DFT results

[HSE06 hybrid DFT] Tl6HgO4 [P-3m1]: theoretical lowest direct bandgap = 1.37 eV
[HSE06 hybrid DFT] tetragonal Br4 Ra1 Rb2 [#122]: theoretical lowest direct bandgap = 5.41 eV
[r2SCAN meta-GGA] orthorhombic C2 Ca2 Cu1 K2 O8 [#68]: theoretical lowest direct bandgap = 1.36 eV
[HSE06 hybrid DFT] cubic Bi4 Cs2 F12 O1 [#216]: theoretical lowest direct bandgap = 5.63 eV
[HSE06 hybrid DFT] tetragonal Cd1 S4 Sn1 Tl2 [#121]: theoretical lowest direct bandgap = 1.54 eV
[HSE06 hybrid DFT] β-BiI [C2/m]: theoretical lowest direct bandgap = 1.25 eV [experimental value: band gap 0.09 eV (ARPES)]
[HSE06 hybrid DFT] orthorhombic Ag2 Ba1 S4 Sn1 [#23]: theoretical lowest direct bandgap = 1.68 eV
[HSE06 hybrid DFT] rhombohedral Lu1 Mg2 O6 Ta1 [#146]: theoretical lowest direct bandgap = 6.29 eV, D_calc = 7.26 g/cc, energy relative to competing phases = 53 meV/atom